compound & space group & system & experiment & theory & result \\
\hline
Magnéli phase tetratitanium heptoxide & - & structure from r2SCAN with a Hubbard U correction & Ti4O7 (phase not stated): optical gap = 0.25 eV (low-temperature phase, absorption onset near 5 um, optical absorption onset) & LC-ωPBE & calculated bandgap energy 6.73 eV \\
NbI5 & P-1 & - & NbI5 (phase not stated): formation enthalpy = -268.6 kJ/mol (298 K) & r²SCAN & formation energy -0.55 eV atom⁻¹ \\
sodium magnesium fluoride & Pnma & - & volume = 11.18 Å³/atom (293 K, diffraction) & PBEsol, at 300 K with vibrations, on the crystal relaxed again in that & volume per atom 11.6 Å³/atom \\
rock-salt NbC & Fm-3m & - & bulk modulus = 311 GPa (NaCl type) & PBE+D3 & K_0 318 GPa \\
hexagonal iron germanide & P6/mmm & - & - & r²SCAN & E_coh 4.26 eV atom⁻¹ \\
copper(II) metaarsenite & P4_2/mbc & - & - & r2SCAN+D4 & formation energy -1.15 eV atom⁻¹ \\
B2 YMg & Pm-3m & - & volume = 27.37 Å³/atom (diffraction) & DFT-LDA & volume per atom 25.4 Å³/atom \\
potassium ferrite & Pbca & - & ordered moment = 3.91 μB (for Fe) & RPBE & Fe spin magnetic moment m_s 3.29 μB \\
hexagonal hafnium diboride & - & - & a = 3.14, c = 3.47 Å (C32) & MS2 & lattice parameter a 3.111 angstrom; lattice constant c 3.490 angstrom \\
ZnAs & Pbca & - & - & rev-vdW-DF2 & calculated lowest direct bandgap 0.59 eV \\
Fe3Al2Si3O12 & Ia-3d & - & a = 11.52 Å (almandine) & AM05 & lattice parameter a 11.503 angstrom \\
mercury(I) chloride & I4/mmm & - & formation enthalpy = -265.22 kJ/mol for Hg2Cl2 (298 K) & rVV10 & formation energy -0.65 eV atom⁻¹ \\
Cs2W3O9(TeO3) & P63 & - & - & r²SCAN & orientation-averaged shear modulus G 29.6 GPa; Young's modulus (isotropic average) 75.7 GPa; ν_iso 0.278; C11 157 GPa; C12 63.9 GPa; C13 29.6 GPa \\
AlB2-type terbium diboride & - & - & a = 3.28, c = 3.86 Å (hexagonal) & DFT-LDA & lattice parameter a 3.242 angstrom; lattice constant c 3.842 angstrom \\
m-hafnia & - & - & a = 5.117, b = 5.175, c = 5.291 Å (on the paper's own axes) & HSE06+D3 & lattice parameter a 5.081 angstrom; cell parameter along the b axis 5.168 angstrom; lattice constant c 5.235 angstrom; β 99.32 deg \\
Cu2CdSiS4 & Pmn2_1 & - & - & GGA-PBE & formation energy -0.52 eV atom⁻¹ \\